| Compound | Space group | System | Functional | Atomic volume [Å³ per atom] | expt. |
|---|---|---|---|---|---|
| CeCoAl | C2/m | - | r²SCAN | 18.4 | - |
| As2 Cd1 | I4122, no. 98 | - | HSE | 25.5 | - |
| Ag1 Mg1 Sb1 | F-43m, no. 216 | - | r²SCAN | 23.0 | Ag1 Mg1 Sb1 (I-4c2): volume = 22.27 Å³/atom (diffraction) |
| NaLaOsH6 | F-43m | - | r²SCANh | 10.9 | - |
| Co1 Ge1 Tm1 | Pnma, no. 62 | - | GGA-PBEsol | 16.2 | - |
| cubic Ti2C | - | no spin | r²SCAN | 13.3 | - |
| As4 Fe4 Na1 Sr1 | Cmmm, no. 65 | - | r²SCAN | 19.6 | - |
| Ti3NbGe2C2 | P3m1 | - | r²SCAN | 13.5 | - |
| In1 Mo1 Zr2 | P4/mmm, no. 123 | - | r²SCAN | 20.4 | - |
| Ge1 In2 Mg1 N4 | I-42m, no. 121 | - | r²SCAN+rVV10 | 13.5 | - |
| Fe4 Nd2 Rh13 | R3m, no. 160 | - | r²SCAN | 15.5 | - |
| Fe5 Ni3 | P4/mmm, no. 123 | - | r²SCAN | 11.4 | - |
| Ge1 O3 Ti1 | R-3, no. 148 | - | r²SCAN+U+rVV10 | 13.8 | - |
| Al4 Co2 Mn1 | R-3m, no. 166 | - | r²SCAN | 13.2 | - |
| Ba3 Ge1 O5 | I4/mcm, no. 140 | - | r²SCAN+rVV10 | 17.0 | - |
| La1 Pt1 Sr1 | Pmmn, no. 59 | - | r²SCAN | 37.5 | - |